Calculated properties

Ge-III
functional: GFN1-xTB (tight binding)
GH: 38.20 GPa
E_Hill: 94.24 GPa
ΔE relative to the 2H diamond structure: 144.0 meV atom⁻¹
Poisson's ratio (Voigt–Reuss–Hill average): 0.234
Vickers hardness (empirical model): 5.768 GPa
experiment: Ge (Fd-3m): shear modulus 54.5 GPa (isotropic aggregate from single-crystal data), Young's modulus 132 GPa, Poisson's ratio 0.279; Ge (diamond, Fd-3m): Knoop hardness 800 kgf/mm², or 7.85 GPa (298 K)

trigonal AlIn4N6Sb (No. 156), using the In4GaAlN6 cell parameters
functional: DFT-r2SCAN
electronic density of states near the Fermi level (within about 0.4 eV): 0.151 states/eV per atom

orthorhombic ordered Hf0.75Zr0.25O2 (No. 38), (001) biaxial strain, ε∥ = +1.5%, ε⊥ = 0
functional: DFT-PBE
average electron effective mass: 0.89 m0

monoclinic MoNbS4 (No. 6)
functional: LAK
electronic density of states near the Fermi level (within about 0.2 eV): 0.422 states/eV per atom

LiAg3 (P63/mmc)
functional: revPBE
cell volume per atom: 17.5 Å³ per atom

β-Ge3N4
functional: HSE06@PBE
theoretical Eg: 3.43 eV

TbNiSn4 (Cmmm)
functional: DFT-PBE
a: 4.413 angstrom
b lattice parameter: 28.73 angstrom
unit-cell parameter c: 4.486 angstrom

IIn, two-dimensional structure
functional: SCAN
EA: 2.54 eV

cubic Cr2NiO4, (001) biaxial strain, ε = +4.5%
functional: MACE-MPA-0 (machine-learned potential)
cell volume per atom: 11.2 Å³ per atom
experiment: unstrained Cr2NiO4 (Fd-3m): volume 10.24 Å³/atom (302 K, diffraction)

tetragonal Cu2GaMnSe4 (No. 82), uniaxial strain ∥ [001]: +0.5%
functional: MACE-MPA-0 (machine-learned potential)
cell volume per atom: 22.8 Å³ per atom

Cd4TeS3 (P-43m), +0.8% uniaxial strain along [111]
functional: DFT-PBE
average electron effective mass: 0.10 m0

GeO, sheet
functional: DFT-PBE
theoretical Eg: 2.10 eV

w-AlN, strained +2.25% in shear between [1-100] and [0001]
functional: DFT-PBEsol
theoretical lowest direct band-gap energy E_dir: 4.086 eV
experiment: unstrained AlN (wurtzite, P63mc): band gap 6.2 eV (298 K)

tetragonal Se2Sn3Te (No. 139), (100) biaxial strain, ε = -1%
functional: PET-MAD-S 1.6 (machine-learned potential)
cell volume per atom: 28.8 Å³ per atom

ZnTe (F-43m)
functional: PBE0
theoretical Eg: 2.61 eV
experiment: band gap 2.26 eV

scrutinyite (O2Pb), (100) biaxial strain, ε = +1%
functional: DFT (LDA)
remark: doubtful: it relaxed to a cell whose proportions differ from the given one's by over 8%
total energy per atom referenced to zero strain: 0.973 meV atom⁻¹
avg. in-plane stress (+ = tension): 1.031 GPa

monoclinic Se (No. 12), at a pressure of 0.5 GPa
functional: PBE+D3
average Fermi velocity: 6.226 10⁵ m/s

BiIn3O6 (R3), -2% biaxial strain in the (11-20) plane
functional: DFT-PBEsol
total energy per atom referenced to zero strain: 7.074 meV atom⁻¹
avg. in-plane stress (+ = tension): -4.042 GPa

rhombohedral Hg4Sb (No. 166)
functional: DFT-PBEsol
electronic density of states near the Fermi level (within about 0.2 eV): 0.373 states/eV per atom

hexagonal Au2Sr (No. 191), (0001) biaxial strain, ε = -0.5%
functional: DFT-r2SCAN
theoretical Eg: 0.00 eV

hexagonal AuCu3In2 (No. 187)
functional: WC
electronic density of states near the Fermi level (within about 0.2 eV): 0.211 states/eV per atom

rhombohedral ordered CdSe0.5Te0.5 (No. 166)
functional: DFT-PBE
electronic density of states near the Fermi level (within about 0.2 eV): 0.324 states/eV per atom
average Fermi velocity: 4.356 10⁵ m/s

tetragonal O7Pb3Ti2 (No. 139)
functional: DFT-PBEsol
remark: without LO-TO splitting
ω_max(Γ): 625 cm⁻¹

hexagonal ordered In0.5Ga0.5S (No. 187)
functional: PBE+D3(BJ)
average electron effective mass: 0.16 m0

tetragonal FeNbO6Pb2 (No. 123), uniaxial strain ∥ [001]: +1.6%
functional: DFT-PBEsol
theoretical Eg: 0.00 eV
experiment: unstrained PbFe0.5Nb0.5O3 (perovskite, Cm): band gap 2.55 eV (powder, UV-Vis spectroscopy)

tetragonal perovskite O3SnSr, uniaxial strain ∥ [001]: +2.25%
functional: DFT-PBEsol
total energy per atom referenced to zero strain: 4.510 meV atom⁻¹
longitudinal stress in uniaxial tension (+) or compression (−): 4.888 GPa

orthorhombic Nb2Pd3Se8 (No. 55), uniaxial strain ∥ [100]: -3.6%
functional: PET-OMat-S+D3(BJ) (machine-learned potential)
cell volume per atom: 21.3 Å³ per atom

MgSO4 (Cmcm), -1.5% uniaxial strain along [010]
functional: DFT-r2SCAN
mh* (harmonic average over directions): 2.074 m0
total energy per atom referenced to zero strain: 1.232 meV atom⁻¹
longitudinal stress in uniaxial tension (+) or compression (−): -1.964 GPa

orthorhombic GeO6Si2 (No. 21), uniaxial strain ∥ [001]: -2%
functional: DFT (LDA)
theoretical Eg: 4.64 eV

PbSb2O6-type O6Sb2Sr (No. 162), (0001) biaxial strain, ε = +3%
functional: DFT-PBE
theoretical Eg: 2.16 eV
experiment: unstrained O6Sb2Sr (P-31m): band gap 5.0 eV (powder, optical)

tetragonal KLiO (No. 139)
functional: DFT-PBE
remark: doubtful
mh* (harmonic average over directions): 4.325 m0

monoclinic Mo2O3S3 (No. 12)
functional: CHGNet 0.3.0 (machine-learned potential)
remark: doubtful: it relaxed to a cell whose proportions differ from the given one's by over 8%
minimum optical phonon frequency ω_min at the Γ point (imaginary modes negative): -241.4 cm⁻¹